Within DFT (PBEsol), SnCaPb₂Te₄ (space group P2/m) is found to have a mass density of 6.928 g/cc, a mean nearest-neighbour distance of 3.171 angstrom, an a-axis length of 7.817 angstrom, a unit-cell edge length b of 4.502 angstrom, a c-axis lattice parameter of 7.826 angstrom and a ∠(a, c) of the conventional cell of 109.4 °.
Within AM05, ordered Ta₀.₅Nb₀.₅As₀.₂₅P₀.₇₅ (space group Pmm2) (remark: doubtful: it includes the strain energy of another functional's geometry) is found to have an enthalpy of formation of -0.9 eV per atom.
Within r2SCAN+D3(BJ), BaSb₂O₄ (space group R3̄m) (remark: without LO-TO splitting) is found to have a highest Γ-point phonon frequency of 763 1/cm.
PdNiAgIn2 (space group P3m1) (at 8 GPa) was studied in hybrid DFT (HSE06), where its calculated E_gap equals 0.0 eV.
Within DFT (r2SCAN), iron disilicide (FeSi₂) (space group P4/mmm) (biaxially strained by -0.8% in the (001) plane) is found to have a relative change in the (001) interplanar spacing of 0.341 %.
Within DFT (PBEsol), In6As2PSb3 (space group C2/m) is found to have a mean separation ⟨d⟩ between arsenic and its 6 closest neighbors of 2.818 angstrom and a mean separation ⟨d⟩ between phosphorus and its 6 closest neighbors of 2.741 angstrom.
Within DFT (r2SCAN), Sr₂Ba₂As₂O (space group I4/mmm) is found to have an electron effective mass of 0.25 m_0.
Al3ScO6 (space group R-3) was studied in r2SCAN+D3(BJ), where its enthalpy of formation equals -3.3 eV per atom.
Within HSE03, CdSiF6 (space group R-3) (remark: without LO-TO splitting) is found to have a highest Γ-point phonon frequency of 707 1/cm.
Ti₄C₃Si (space group Pmm2) was studied in SevenNet-l3i5 (machine-learned potential) (remark: doubtful: it relaxed to a cell whose proportions differ from the given one's by over 8%), where its lowest zone-center optical phonon frequency (negative if imaginary) equals 102.9 1/cm.
ordered ZrVSn₀.₂₅Ge₀.₇₅ (space group I4mm) was studied in optPBE-vdW, where its N(E) within ~0.4 eV of E_F equals 0.569 states/eV per atom and its enthalpy of mixing ΔH_mix from the P4/nmm end members ZrVSn and ZrVGe equals 19.76 meV/atom.
Y₂LiO₃H (space group Immm) was studied in DFT (PBEsol), where its mean atomic volume equals 10 Å^3/atom.
Ga₆AuLa (space group P4/mmm) (at a pressure of 15 GPa) was studied in DFT (r2SCAN), where its volume change equals -12.31 %.
Ba₅N₂S₂ (space group C2/m) was studied in DFT (r2SCAN), where its mass density equals 4.788 g/cc, its mean nearest-neighbour distance equals 2.785 angstrom, its a-axis length equals 14.76 angstrom, its ∠(a, c) of the conventional cell equals 123.5 ° and its mean separation ⟨d⟩ between barium and its 3 closest neighbors equals 2.899 angstrom.
Within SevenNet-0 (machine-learned potential), Ga₅ZnSc (space group P4/mmm) is found to have an enthalpy of formation of -0.3 eV per atom.
ordered Cs₀.₅Rb₀.₅NaSe (space group P4mm) was studied in r2SCAN+D3(BJ), where its electron effective mass equals 0.27 m_0.
Within SOGGA, MgTi2Cu3 (space group P4/mmm) is found to have a N(E) within ~0.2 eV of E_F of 0.824 states/eV per atom, an electron spin polarization in an energy window around E_F of 0.28 % and a largest on-site spin moment of 0.403 μ_B.
PtSrGe₂Si (space group I4mm) was studied in SevenNet-0 (machine-learned potential), where its B_0 equals 88 GPa.
Measurements on ScNi5 (P6/mmm) find a volume of 12.34 Å³/atom (diffraction). Within hybrid DFT (HSE06), ScNi5 (space group Cmmm) (remark: doubtful) is found to have a mean atomic volume of 12 Å^3/atom.
ordered Ga₀.₁₂₅Al₀.₈₇₅N (space group Cmmm) (biaxially strained by -2% in the (001) plane) was studied in DFT (PBEsol) (remark: without LO-TO splitting), where its highest Γ-point phonon frequency equals 806 1/cm.
Within PET-OMAD-S+D3(BJ) (machine-learned potential), VOCl2Br (space group C2/m) is found to have a lowest zone-center optical phonon frequency (negative if imaginary) of -345.4 1/cm.
ordered Ga₀.₅Al₀.₅As (space group P3m1) (biaxially strained by +1.5% in the (0001) plane) was studied in PET-MAD-S 1.6 (machine-learned potential), where its strain energy equals 4.956 meV/atom and its mean biaxial stress (tension positive) equals 2.260 GPa.
Within DFT-LDA, Al₄Pt₂Ru (space group R3̄m) (uniaxially strained by -1% along [0001]) is found to have a N(E) within ~0.2 eV of E_F of 0.271 states/eV per atom.
Within DFT (PBEsol), chromium disulfide (CrS₂) (space group Pa3̄) (remark: without LO-TO splitting) is found to have a highest Γ-point phonon frequency of 348 1/cm.
Within DFT (PBEsol), AlTa₃C₂ MAX phase (uniaxially strained by +1% along [0001]) is found to have a N(E) within ~0.4 eV of E_F of 0.187 states/eV per atom, a strain energy of 1.338 meV/atom and an applied uniaxial stress (σ > 0 for tension) of 3.293 GPa.
Ca2AuN (space group R3m) was studied in PET-MAD-S 1.6 (machine-learned potential), where its shear modulus (VRH average) equals 31.63 GPa, its E_VRH equals 81.03 GPa, its stiffness matrix element C11 equals 102.8 GPa, its stiffness matrix element C12 equals 38.33 GPa, its stiffness matrix element C13 equals 40.34 GPa and its stiffness matrix element C33 equals 112.0 GPa.
strontium selenate (SrSeO₄) (space group I4₁/a) (ε_biax = -2.25% in the (001) plane, all other strains zero) was studied in DFT (r2SCAN), where its mean nearest-neighbour distance equals 1.791 angstrom, its d_min(Se–first shell) equals 1.641 angstrom and its first-shell Se bond distance (max.) equals 1.641 angstrom.
Within MS0, ordered CsSbS₀.₅Te₁.₅ (space group P1) is found to have a calculated smallest direct gap of 1.760 eV.
Within DFT (r2SCAN), GaMo₂C MAX phase (uniaxially strained by +1% along [11̄00]) is found to have a mean atomic volume of 13 Å^3/atom.
GaBiO₃ (space group Cm) (biaxially strained by -1% in the (001) plane) was studied in hybrid DFT (HSE06), where its calculated smallest direct gap equals 4.106 eV, its strain energy equals 2.004 meV/atom and its mean biaxial stress (tension positive) equals -2.287 GPa.
BaCd2Sb (space group P4mm) (on the lattice of BaIn2Sb) was studied in HISS, where its N(E) within ~0.2 eV of E_F equals 0.425 states/eV per atom and its mean Fermi velocity ⟨v_F⟩ equals 5.199 10⁵ m/s.
Within DFT (r2SCAN), Cd₂MgS₃ (space group P3̄m1) (biaxially strained by -1% in the (0001) plane) (remark: without LO-TO splitting) is found to have a highest Γ-point phonon frequency of 330 1/cm.